BiSb3Te6, neutral Te vacancy (site 1 of 6) in a sheet, 20-atom cell by PBE (remark: doubtful) → ionization energy 4.7 eV
zinc-blende ZnS, (110) surface, 7.6 Å film by HSE06 → ionization energy 6.8 eV [expt.: ionisation energy = 7.5 eV ((110) face, photoemission)]